Computed values

Crystal & Space group & Case & Functional & Remark & Result & measured \\
\hline
ordered PtSi0.5Ge0.5 & No. 26 & +1.5% [100] uniaxial strain & PBEsol & - & mean atomic volume 15.6 Å³ per atom & - \\
Ti2ZrMoSi4 & No. 12 & - & PBEsol & - & density of states N(E) averaged over approximately EF ± 0.2 eV 0.560 states/eV per atom & - \\
Hf2Ta5C7 & No. 139 & +2% [110] uniaxial strain & SevenNet-0 (machine-learned potential) & - & strain energy Es 7.268 meV atom⁻¹; uniaxial stress (tension positive) 9.919 GPa & - \\
LaGdB12 & Fm-3m & -1% uniaxial strain along [110] & PBEsol & - & mean atomic volume 9.9 Å³ per atom & - \\
LaAlP2 & No. 156 & - & WC & - & heat of formation -0.61 eV atom⁻¹ & - \\
Ta2NbVO10 & No. 6 & +1.5% [001] uniaxial strain & SevenNet-l3i5 (machine-learned potential) & - & mean atomic volume 14.0 Å³ per atom & - \\
wurtzite zinc monoselenide & No. 186 & -1.2% (10-10) biaxial strain & PBEsol+D3 & without LO-TO splitting & highest-frequency Γ mode without LO–TO splitting 242 1/cm & unstrained ZnSe (zincblende, F-43m): highest zone-centre phonon = 207 cm⁻¹ (Raman scattering) \\
Mo7CrN8 & Pmm2 & +2.4% biaxial strain in the (001) plane & LDA & - & calculated band gap 0.00 eV & - \\
ordered ZnSi0.25Ge0.75N2 & No. 1 & +1.2% [010] uniaxial strain & PBE & - & calculated Eg (direct) 1.807 eV & - \\
HfV2SnO8 & No. 121 & - & PBE+U & - & unit cell dimension a 4.933 angstrom; c-axis lattice parameter 10.51 angstrom & - \\
ordered Mg0.25Cd0.5Zn0.25S & No. 156 & +1.6% [11-20] uniaxial strain & mBJ & - & calculated band gap 2.87 eV & - \\
ordered W0.5Mo0.5Se2 & No. 187 & -0.8% (0001) biaxial strain & vdW-DF & - & calculated band gap 0.88 eV & W0.5Mo0.5Se2 (monolayer, P63/mmc): optical gap = 1.63 eV (monolayer, 12 K, photoluminescence) \\
PdNi & No. 129 & - & PBE & - & volumetric mass density 10.38 g/cm³; mean distance to the closest neighbouring atom 2.534 angstrom; unit cell dimension a 2.707 angstrom; c-axis lattice parameter 7.211 angstrom; mean distance between the palladium site and the 12 closest atoms 2.724 angstrom & - \\
ordered Ge0.5Si2.5N4 & No. 166 & - & PET-OMat-S (machine-learned potential) & - & G_VRH 230.6 GPa; E_Hill 539.5 GPa; C11 619.2 GPa; C12 122.5 GPa; C13 71.89 GPa; C33 679.1 GPa & - \\
Hf2MoN3 & No. 164 & - & SevenNet-0 (machine-learned potential) & - & mean atomic volume 11.2 Å³ per atom & - \\
Ti4NbN5 & No. 166 & - & PBEsol & - & density of states N(E) averaged over approximately EF ± 0.2 eV 0.393 states/eV per atom & - \\
CrNbVN3 & No. 189 & - & revPBE & - & calculated band gap 0.00 eV & - \\
Cu2Mn2AsPb & P4mm & - & SevenNet-l3i5 (machine-learned potential) & - & mean atomic volume 16.1 Å³ per atom & - \\
Ni3Cu & No. 139 & - & SevenNet-l3i5 (machine-learned potential) & - & mean atomic volume 11.0 Å³ per atom & - \\
Au2Sn5 & No. 139 & pressurized to 8 GPa & LDA & - & calculated band gap 0.00 eV & - \\
Sr3ZrTi2O9 & No. 164 & +3% [0001] uniaxial strain & LDA & - & hole effective mass (harmonic mean over directions) 1.165 m_0; strain energy Es 7.454 meV atom⁻¹; uniaxial stress (tension positive) 6.564 GPa & - \\
orthorhombic MnP & Pnma & +3% uniaxial strain along [010] & PBE & - & d_max from P to its first coordination shell 2.665 angstrom; mean transverse normal strain -0.638 % & - \\
CrTi5ZrN7 & I4mm & +1.2% shear strain between [001] and [100] & r²SCAN & - & density of states N(E) averaged over approximately EF ± 0.4 eV 0.395 states/eV per atom; spin polarization near EF 1.29 %; maximum spin magnetic moment on a single atom 2.259 μB & - \\
FeCo4 & No. 139 & +1% [100] uniaxial strain & PBEsol & - & density of states N(E) averaged over approximately EF ± 0.2 eV 0.976 states/eV per atom; spin polarization near EF -60.09 %; maximum spin magnetic moment on a single atom 2.447 μB; strain energy Es 0.972 meV atom⁻¹; uniaxial stress (tension positive) 2.808 GPa & - \\